First-principles data

When rock-salt YN (space group Fm-3m) is calculated with r²SCAN, the V/N is 15 A^3/atom. Measurements on YN (Fm-3m) find a volume of 14.50 Å³/atom (diffraction).
When the (010) facet of TiZrHfN3 (space group Imm2) (4.4 Å film) is calculated with r²SCAN, the density of states within about 0.2 eV of the Fermi energy is 0.508 states/eV per atom.
We ran PBE on ordered Ge0.75Si0.25O2 (space group C2) (remark: doubtful: it includes the strain energy of another functional's geometry) and found that its E_f is -1.8 eV/atom.
We ran PBE0 on Al2ScN3 (space group P63mc) and found that its calculated width of the largest electronic gap close to E_F is 5.238 eV and its calculated electronic gap between occupied and empty levels is 5.238 eV.